Computed values

monoclinic Ru₂Co₃Ni in Pm (under 4.5 GPa pressure) was studied in GGA-PBEsol, where its electronic DOS in a window of about ±0.4 eV centered on the Fermi energy equals 1.277 states/eV per atom, its near-EF spin polarization equals -10.25 % and its maximum atom-resolved spin moment equals 1.584 Bohr magnetons.

cubic NiSc₂S₄ in Fd3̄m was studied in PET-OMat-S (machine-learned potential) (remark: not the ground state), where its formation enthalpy equals -1.35 eV/atom.

Within HSE, tetragonal Cs₃TiF₆ in I4/mmm is found to have a maximum atom-resolved spin moment of 0.907 Bohr magnetons.

Within DFT-LDA, tetragonal ScZr₄TiPb₄ in P4/m is found to have an electronic DOS in a window of about ±0.2 eV centered on the Fermi energy of 1.044 states/eV per atom.

Within GGA-PBEsol, Sr3Ga3Ge2TaO14 in P321 (+2% biaxial strain in the (0001) plane) is found to have a conduction-band effective mass of 0.40 m_0.

rhombohedral ordered Mg₀.₈Hg₀.₂S in R3̄m was studied in r²SCAN, where its length of lattice vector a equals 3.723 Å, its c equals 45.80 Å, its density ρ equals 4.151 g cm⁻³ and its average distance from each atom to its closest neighbor equals 2.621 Å.

Within BLYP, trigonal LiGeBiSe₃ in P3m1 (P3m1 site ordering, fraction of unlike pairs = 50%) is found to have an atomic volume of 28.4 Å^3/atom.

Within DFT-LDA, tetragonal Ni₈Zn in I4/mmm (+2% [110] uniaxial strain) is found to have an electronic DOS in a window of about ±0.2 eV centered on the Fermi energy of 1.669 states/eV per atom, a near-EF spin polarization of -63.97 % and a maximum atom-resolved spin moment of 0.469 Bohr magnetons.

cubic DyAuPb in F4̄3m was studied in PBEsol+U, where its atomic volume equals 25.8 Å^3/atom. As measured, it has a volume of 25.38 Å³/atom (diffraction).

Within r²SCAN+D3(BJ), hexagonal SnSSe in P6₃mc (+3% (0001) biaxial strain, out-of-plane dimension fixed) is found to have a ΔE vs. the undeformed cell of 19.48 meV per atom and an average in-plane stress (σxx + σyy)/2 (tensile > 0) of 4.002 GPa.

Au2Pt7 in P-31m was studied in HSE, where its lowest q = 0 optical phonon frequency ν_opt (minus sign if imaginary) equals 58.35 1/cm.

tetragonal LaVMnP₂ in I4̄m2 was studied in PET-OMat-S (machine-learned potential), where its atomic volume equals 17.5 Å^3/atom.

tetragonal ordered TiAuAl₀.₅In₀.₅ in P4̄m2 was studied in HSEsol+SOC, where its atomic volume equals 19.0 Å^3/atom.

NaCuSe in Cmme (+2% biaxial strain in the (001) plane) was studied in GGA-PBEsol, where its length of lattice vector a equals 6.984 Å, its lattice parameter b equals 8.710 Å, its c equals 4.779 Å, its density ρ equals 3.782 g cm⁻³, its average distance from each atom to its closest neighbor equals 2.487 Å and its shortest bond length from Cu to its first coordination sphere equals 2.254 Å.

Within HSE, rhombohedral ordered Hg₀.₂₅Cd₀.₇₅Se₀.₅Te₀.₅ in R3m (cell parameters taken from HgZn₃Se₂Te₂) is found to have a calculated minimum direct energy gap of 0.856 eV.

monoclinic Cs₂KInF₄ in Cm was studied in GGA-PBEsol, where its G_Hill equals 6.41 GPa, its VRH Young's modulus equals 17.23 GPa, its Poisson's ratio νH in the Hill approximation equals 0.344, its longitudinal sound velocity vl (polycrystalline) equals 2.523 km s⁻¹ and its vt (polycrystal) equals 1.230 km s⁻¹.